DFT results

formula & space group & method & remark & result & experimental value \\
\hline
B2Co13Nd3 & P6/mmm & r2SCAN meta-GGA & 4f moments left out; the magnetic order is undecided & magnetic moment 1.0 μB per atom & saturation moment per atom = 1.156 μB (1.5 K, magnetisation) \\
(210)-oriented Co4MnTa surface & F-43m & r2SCAN meta-GGA & - & surface energy 2.8 J/m² & - \\
BrTbTe & Pmmn & r2SCAN meta-GGA & - & density 5.56 g/cm³; energy above competing phases 16 meV/atom & - \\
wurtzite HgSe & P63mc & r2SCAN+rVV10 & - & bulk modulus 53 GPa & HgSe (zincblende, F-43m): bulk modulus = 51.7 GPa \\
BeIrSr & P4/nmm & vdW-DF3-opt2 & - & density 6.65 g/cm³; energy above competing phases 6 meV/atom; states at Fermi level 0.47 per eV per atom & - \\
BiSc3Te2 & R-3m & r2SCAN meta-GGA & - & resistivity at 300 K of a square wire 8 nm wide in r2SCAN 52.9 μΩ cm & - \\
Al2Mg3Ni4 & P-3m1 & r2SCAN meta-GGA & - & formation energy -0.3 eV per atom & - \\
pseudobrookite O5Sc2Ti & - & r2SCAN+U+rVV10 & - & magnetic moment 0.0 μB per atom & - \\
(131)-oriented B6Hf3Nb2 surface & Cmmm & r2SCAN meta-GGA & - & work function 4.0 eV & - \\
(211)-oriented beta-manganese monoboride surface & - & r2SCAN meta-GGA & - & surface energy 2.7 J/m² & - \\
CoCu2O5Si & C2/m & r2SCAN+U & - & bulk modulus 126 GPa & - \\
Ca3Fe3O14SbSi2 & P321 & r2SCAN+rVV10, calibrated & - & isomer shift of ¹²¹Sb 8.03 mm/s & - \\